DFT results

LDA predicts that hexagonal Co3GaNbTa (P-6m2) (uniaxially strained by -2.4% along [0001]) has a density of states within about 0.4 eV of the Fermi energy of 1.226 states/eV per atom. PBEsol gives hcp Cd (P = 2 GPa) a density of states within about 0.2 eV of the Fermi energy of 0.214 states/eV per atom and an average electron speed at the Fermi level of 13.64 10⁵ m/s. LAK predicts that trigonal BIn3N4 (P3m1) has a hole eff. mass (directional harmonic avg.) of 0.208 m_e. PBE+D3(BJ) gives triclinic Na4O4Sn (P-1) a conduction-band effective mass of 0.38 m_e. LDA predicts that trigonal Al4SSe3 (P3m1) has a heat of formation of -0.78 eV/atom. PBE predicts that orthorhombic La2LuO7Ta (Cmmm) has a conduction-band effective mass of 0.55 m_e. PBE+D3(BJ) predicts that trigonal OS3Zn4 (P3m1) ((0001) plane strained biaxially by -1%) has a strain energy Es of 1.697 meV per atom and a mean in-plane stress σ∥ (positive = tensile) of -1.308 GPa. r2SCAN predicts that monoclinic Bi3Li2NaS6 (C2/m) has a lowest optical phonon frequency at Γ (imaginary shown as negative) of 15.30 1/cm, a mean high-frequency relative permittivity of 8.257 and a static refractive index n(0) averaged over directions of 2.874. LDA predicts that tetragonal AlO8Si2Ta (I-4m2) has a mean atomic volume of 9.6 Å³ per atom. PBE+D3(BJ) gives B3 BeSe (uniaxially strained by -1.2% along [111]) (remark: without LO-TO splitting) a highest phonon wavenumber at q = 0 (without LO–TO splitting) of 531 1/cm. As measured, BeSe (F-43m) has a highest zone-centre phonon of 501 cm⁻¹ (film, Raman scattering). AM05 predicts that cubic IrSi (P213) (+1% strain along the [001] axis, no transverse cell relaxation) has a computed E_gap of 0.00 eV. PBE+D3 predicts that monoclinic GeN4Si2 (P21/m) ((001) plane strained biaxially by -1.6%) has a hole eff. mass (directional harmonic avg.) of 1.229 m_e. PET-OMat-S (machine-learned potential) gives orthorhombic O6Si2W (C222) (remark: without LO-TO splitting) a highest phonon wavenumber at q = 0 (without LO–TO splitting) of 1043 1/cm. PET-OMat-S (machine-learned potential) predicts that CoCu2Sn (Pmmn) has a modulus of rigidity (Hill average) of 36.04 GPa, a Hill Young's modulus EH of 98.98 GPa, an isotropic Poisson ratio (VRH) of 0.373, a polycrystalline longitudinal sound velocity of 4.399 km s⁻¹, a vt (polycrystal) of 1.979 km s⁻¹ and a Debye temperature from elastic constants of 277.4 K. HSE06@PBE predicts that tetragonal Al5AsP4 (I-4) (uniaxially strained by -1.2% along [001]) has a computed lowest direct bandgap of 2.754 eV. SCAN predicts that rhombohedral CHf7N6 (R-3m) has a density of states within about 0.4 eV of the Fermi energy of 0.276 states/eV per atom.